Calculated properties

At the SCAN level, Mo3ReS4Te4 (Pm) shows a near-Fermi-level density of states (DOS, window half-width ≈ 0.4 eV) of 0.304 states/eV per atom.
In the lab, InTe (Fm-3m) shows a volume of 29.22 Å³/atom (diffraction). At the SevenNet-l3i5 (machine-learned potential) level, indium monotelluride (InTe) (I4/mcm) shows a volume per atom of 33.9 Å³/atom.
According to GGA-PBEsol, MgSe2O5 (C2/c) (+1.2% uniaxial strain along [001]) has a volume per atom of 13.3 Å³/atom.
At the LAK level, NiTiSi4 (Amm2) (at p = 7.5 GPa) (remark: doubtful: the average over energy may be far from the value at the Fermi level itself, and can even change the other way) shows a near-Fermi-level density of states (DOS, window half-width ≈ 0.2 eV) of 0.502 states/eV per atom.
At the SevenNet-0 (machine-learned potential) level, ordered Sc0.5Al0.5N (R-3m) shows a volume per atom of 10.0 Å³/atom.
According to r2SCAN+rVV10, FeBN2 (P-3m1) (at p = 4 GPa) has a near-Fermi-level density of states (DOS, window half-width ≈ 0.2 eV) of 0.434 states/eV per atom.
At the HSE06@PBE level, In2GeSiO7 (Cm) (uniaxial [100] strain of -3%) shows a calculated minimum direct band gap of 4.414 eV.
At the PW91 level, Zn4TeSeS2 (Cm) shows an electron band mass of 0.13 m0.
According to rSCAN, ordered In0.8Ga0.2P0.2As0.8 (I4mm) has a near-Fermi-level density of states (DOS, window half-width ≈ 0.2 eV) of 0.520 states/eV per atom.
At the GGA-PBE level, W2VCN2 (Cm) (-1.5% (010) biaxial strain) shows a calculated band-gap energy of 0.00 eV.
According to rev-vdW-DF2, ordered Sn0.2Ge0.8S0.2Te0.8 (R3m) (+1.6% (0001) biaxial strain) has a strain perpendicular to the (0001) plane of -1.645 %.
According to GGA-PBEsol, Cr4CN3 (Pm-3m) (at p = 7.5 GPa) (remark: doubtful) has a maximum atom-resolved spin moment of 1.643 Bohr magnetons.
Experimentally, NiFe (P4/mmm) has a volume of 11.49 Å³/atom (diffraction). At the MACE-MPA-0 (machine-learned potential) level, L10 NiFe (P4/mmm) shows a volume per atom of 11.4 Å³/atom.
When KF (Fm-3m) at ambient pressure is measured, the volume is 19.11 Å³/atom (diffraction). At the MS2 level, KF (Fm-3m) (at 4 GPa) shows a volume per atom of 17.2 Å³/atom.
Measurements on unstrained ZnTe (sphalerite, F-43m) find a band gap of 2.25 eV (at Γ). At the HSE06@PBE level, ZnTe (F-43m) (+3% biaxial strain in the (001) plane) shows a calculated minimum direct band gap of 1.931 eV.
According to GGA-PBE, Ga2MnRu (P4/mmm) (at p = 6 GPa) has a near-Fermi-level density of states (DOS, window half-width ≈ 0.2 eV) of 0.542 states/eV per atom, an average Fermi velocity of 3.895 10⁵ m/s and a spin polarization near EF of -34.34 %.
According to r²SCAN, Ta2Hf3 (P3m1) has a calculated band-gap energy of 0.00 eV.
At the GGA-PBEsol level, a two-dimensional structure of cadmium iodide (CdI2) (isotropic in-plane strain of -3%) shows an electron affinity (EA) of 3.77 eV.
In experiments on unstrained ReO3 (Pm-3m), the volume is 13.02 Å³/atom (diffraction). At the GGA-PBE level, rhenium trioxide (ReO3) (P6_322) (-1.5% (0001) biaxial strain) shows a volume per atom of 11.3 Å³/atom.
At the PBEsol+SOC level, Mg4As2S (P-6m2) shows a formation energy of -0.64 eV atom⁻¹.
At the GGA-PBE level, Sc2BiLaO6 (P3m1) shows a calculated minimum direct band gap of 2.025 eV.
According to GGA-PBE, Pb2ZrHfO6 (Pmm2) has a lattice constant a of 4.155 Å, a b-axis length of 8.315 Å, a lattice parameter c of 4.265 Å, a density ρ of 8.791 g/cc, an average nearest-neighbour interatomic distance of 2.149 Å and a min. O–1NN distance of 1.985 Å.
At the rev-vdW-DF2 level, MnSnCl6 (R3) (remark: doubtful) shows a hole effective mass (harmonic mean over directions) of 6.551 m0.
At the HSE06@PBE level, ordered Na0.5Li0.5MgF3 (Amm2) (-2% (100) biaxial strain) shows a calculated band-gap energy of 9.69 eV.